DFT results

[PET-OMat-S+D3(BJ) (machine-learned potential)] rhombohedral ordered In0.5Ga0.5S in R3m, #160: bulk modulus = 33 GPa
[SevenNet-0 (machine-learned potential)] CdHgZnS3 in P3m1, -3.6% biaxial strain in the (0001) plane: lowest optical phonon at the zone centre (negative if imaginary) = 28.43 cm⁻¹
[DFT-PBEsol] ordered MnPS1.5Te1.5, 2D sheet, +4% in-plane biaxial strain: mean distance to the nearest neighbour = 2.342 Å, height between the outermost atoms = 3.134 Å, shortest distance from Mn to its first shell of neighbours = 2.584 Å, longest distance from Mn to its first shell of neighbours = 2.804 Å
[DFT-PBE] VSe2, sheet: lattice constant a = 3.351 Å, mean distance to the nearest neighbour = 2.497 Å, height between the outermost atoms = 3.158 Å, shortest distance from V to its first shell of neighbours = 2.497 Å, longest distance from V to its first shell of neighbours = 2.497 Å
[PBE+D3(BJ)] trigonal CuCd2ZnO4 in P3m1, #156: net magnetic moment = 0.08 μB/atom
[HSE06@PBE] Pb2SSe, sheet: calculated smallest direct gap = 1.693 eV
[rev-vdW-DF2] tetragonal GeZnS2 in P4mm, #99, under 6 GPa: lattice constant a = 4.592 Å, lattice constant c = 3.395 Å, density = 4.688 g/cm³, mean distance to the nearest neighbour = 2.401 Å, mean distance from the S site to its 4 nearest neighbours = 2.456 Å
[DFT-PBE] trigonal ordered Sc0.25Ga0.5Al0.25N in P3m1, #156, under 8 GPa: volume = 11.7 Å³/atom
[DFT-PBE] Nb3VO8 in Cmmm: formation energy = -2.56 eV/atom
[DFT-PBEsol] NaCl-type CuCl: volume = 15.9 Å³/atom; vs measured: CuCl (P63mc): volume 21.25 Å³/atom (diffraction)
[DFT-PBE] BiSbS3, 2D sheet (remark: doubtful): ionization energy = 6.12 eV
[DFT-PBEsol] orthorhombic ordered Hf0.75Zr0.25N in Cmmm, #65: density of states within about 0.2 eV of the Fermi level = 0.319 states/eV per atom, shear modulus (Hill average) = 163.1 GPa, Young's modulus (Hill average) = 409.7 GPa, Poisson's ratio (Hill average) = 0.256, longitudinal speed of sound in a polycrystal = 6.355 km/s, transverse speed of sound in a polycrystal = 3.639 km/s
[rev-vdW-DF2] orthorhombic BN in Fmm2, #42, +3% equibiaxial strain in (010) (remark: without LO-TO splitting): highest zone-center phonon frequency = 1187 cm-1; vs measured: unstrained BN (hexagonal, AA' stacking, P63/mmc): highest zone-centre phonon 1367 cm⁻¹ (infrared spectroscopy)
[vdW-DF-cx] orthorhombic Cd3SnSe4 in Cmmm, #65: calculated band gap = 0.00 eV
[DFT (r2SCAN)] trigonal CuZnS2 in P3m1, #156: volume = 18.4 Å³/atom
[DFT-PBE] trigonal ordered Mg0.25Cd0.25Zn0.5O in P3m1, #156, P3m1 ordering, 20% unlike pairs: lattice constant a = 3.356 Å, lattice constant c = 11.00 Å, density = 5.129 g/cm³, mean distance to the nearest neighbour = 2.015 Å
[DFT-PBEsol] monoclinic Pt3Pd5Si8 in Pm, #6, +1.2% shear deformation between [001] and [010]: density of states within about 0.4 eV of the Fermi level = 0.253 states/eV per atom, energy relative to the unstrained cell = 0.575 meV/atom, shear stress = 1.054 GPa
[SevenNet-l3i5 (machine-learned potential)] cubic GeHfO4 in F-43m, #216: bulk modulus = 90 GPa; vs measured: GeHfO4 (I41/a): bulk modulus 242 GPa
[DFT-PBEsol] hexagonal ordered Hf0.5Ti0.5B2 in P6/mmm, #191, +3.6% [0001] uniaxial strain: density of states within about 0.2 eV of the Fermi level = 0.116 states/eV per atom, energy relative to the unstrained cell = 14.69 meV/atom, uniaxial stress, positive in tension = 14.39 GPa
[EAM (force field)] tetragonal CuCo2Ni in P4/mmm, #123: bulk modulus = 168 GPa
[DFT (LDA)] trigonal Si2CGe in P3m1, #156, -2.4% [0001] uniaxial strain: lowest optical phonon at the zone centre (negative if imaginary) = 104.8 cm⁻¹
[SCC-DFTB (tight binding)] BC8 Si, +2% biaxial strain in (001), no Poisson relaxation: lowest optical phonon at the zone centre (negative if imaginary) = 174.1 cm⁻¹
[DFT-PBEsol] rhombohedral HfTaCSi in R3m, #160: density = 11.48 g/cm³, mean distance to the nearest neighbour = 2.331 Å, lattice constant a = 3.161 Å, lattice constant c = 20.03 Å, mean distance from the Ta site to its 3 nearest neighbours = 2.181 Å
[LDA+U] cubic ordered PbHf0.5Ti0.5O3 in Fm-3m, #225, under uniaxial strain of +2.4% in the [110] direction, other dimensions fixed: calculated smallest direct gap = 2.338 eV